[DFT-PBEsol] halite (NaCl), +2% uniaxial strain along [001]: volume per atom = 22.2 A^3/atom [experiment: unstrained NaCl (Fm-3m): volume 21.99 Å³/atom (293 K, diffraction)]
[PET-OMat-S (machine-learned potential)] monoclinic VSi5C5Sn in Cm: volume per atom = 12.1 A^3/atom
[DFT-PBEsol] rhombohedral MgZnO2 in R-3m, -1% uniaxial strain along [1-100]: volume per atom = 9.5 A^3/atom
[AM05] AuBr in I41/amd, at 6 GPa: volume per atom = 23.2 A^3/atom [experiment: AuBr (I41/amd) at ambient pressure: volume 27.85 Å³/atom (diffraction)]
[MACE-MPA-0+D3(BJ) (machine-learned potential)] monoclinic NiP2 in C2/c, -1.6% biaxial strain in the (100) plane: volume per atom = 13.9 A^3/atom [experiment: unstrained NiP2 (C2/c): volume 14.50 Å³/atom (diffraction)]
[PET-OMAD-S (machine-learned potential)] Nb2Zr3N5 in R-3m: volume per atom = 11.2 A^3/atom
[PET-MAD-S 1.6 (machine-learned potential)] trigonal In3Ga5N4As4 in P3m1: volume per atom = 18.3 A^3/atom
[DFT-PBE] trigonal Cd3S2Te in P3m1, -2% biaxial strain in the (0001) plane: volume per atom = 29.0 A^3/atom
[DFT-PBE] trigonal BiInGa2O6 in P-3m1: volume per atom = 13.2 A^3/atom
[SCAN] trigonal TiVNbN3 in P3m1: volume per atom = 9.7 A^3/atom
[DFT (LDA)] tetragonal SrNbO2Te in P4/mmm: volume per atom = 18.8 A^3/atom
[DFT-PBEsol] monoclinic Ti4Ir7Co in C2/m, at 5 GPa: volume per atom = 14.8 A^3/atom